Calculated properties

Crystal & Space group & System & observed & Method & Result \\
\hline
iron monoselenide & - & nanosheet, +2% uniaxial strain along the shortest lattice vector, other dimensions fixed & - & MACE-MPA-0 (machine-learned potential) & lowest ω$_{opt}$(Γ) (< 0 if imaginary) 103.6 1/cm \\
Ag3NbO4 & C2/c & - & - & MACE-MPA-0 (machine-learned potential) & lowest ω$_{opt}$(Γ) (< 0 if imaginary) 12.87 1/cm \\
AgMo & Cmmm & under biaxial strain of +2% in the (100) plane, other dimensions fixed & - & MACE-MPA-0 (machine-learned potential) & lowest ω$_{opt}$(Γ) (< 0 if imaginary) 70.88 1/cm \\
C1b MnNiSb & - & - & - & DFT (LDA) & lowest ω$_{opt}$(Γ) (< 0 if imaginary) 190.6 1/cm \\
NbTa$_2$CN$_2$ & P-6m2 & - & - & PET-OMat-S (machine-learned potential) & lowest ω$_{opt}$(Γ) (< 0 if imaginary) 115.2 1/cm \\
In$_2$CS & P3m1 & -1% isotropic strain within the (0001) plane & - & MACE-MPA-0 (machine-learned potential) & lowest ω$_{opt}$(Γ) (< 0 if imaginary) 50.76 1/cm \\
L12 InLa$_3$ & - & +2% isotropic strain within the (110) plane & - & MACE-MPA-0 (machine-learned potential) & lowest ω$_{opt}$(Γ) (< 0 if imaginary) 37.15 1/cm \\
MoZnCa$_2$O$_6$ & I4/m & - & - & MACE-MPA-0 (machine-learned potential) & lowest ω$_{opt}$(Γ) (< 0 if imaginary) -144.3 1/cm \\
ordered Ge$_{0.875}$Si$_{0.125}$ & P3m1 & +2% isotropic strain within the (0001) plane & - & GFN1-xTB (tight binding) & lowest ω$_{opt}$(Γ) (< 0 if imaginary) 43.14 1/cm \\
WTi & Cmmm & -0.8% isotropic strain within the (010) plane & - & DFT-PBE & lowest ω$_{opt}$(Γ) (< 0 if imaginary) 147.2 1/cm \\
GdCo$_2$SnGe & No. 107 & - & - & PET-OMat-S (machine-learned potential) & lowest ω$_{opt}$(Γ) (< 0 if imaginary) 93.45 1/cm \\
ordered Sn$_{0.25}$Ge$_{0.375}$Si$_{0.375}$ & P3m1 & - & - & DFT-PBE & lowest ω$_{opt}$(Γ) (< 0 if imaginary) 39.60 1/cm \\
InAl$_3$Cd$_2$Se$_8$ & C2 & - & - & PET-MAD-S 1.6 (machine-learned potential) & lowest ω$_{opt}$(Γ) (< 0 if imaginary) 39.72 1/cm \\
ordered Ga$_{0.5}$Al$_{0.5}$N & P3m1 & +1.5% isotropic strain within the (11-20) plane & Ga0.5Al0.5N (alloy, P63mc): electronic permittivity = 4.4 (film, in the basal plane, infrared ellipsometry) & DFT-PBE & lowest ω$_{opt}$(Γ) (< 0 if imaginary) 180.4 1/cm; average electronic part of the relative permittivity 5.253; long-wavelength refractive index n$_∞$ averaged over polarisation directions 2.292 \\
ordered Mg$_{0.5}$Zn$_{0.5}$O & P3m1 & uniaxial [11-20] strain of -2.4%, laterally clamped & - & DFT-PBE & lowest ω$_{opt}$(Γ) (< 0 if imaginary) 125.6 1/cm; average electronic part of the relative permittivity 3.727 \\
Li3In & Fm-3m & - & - & DFT-PBEsol & lowest ω$_{opt}$(Γ) (< 0 if imaginary) 202.7 1/cm \\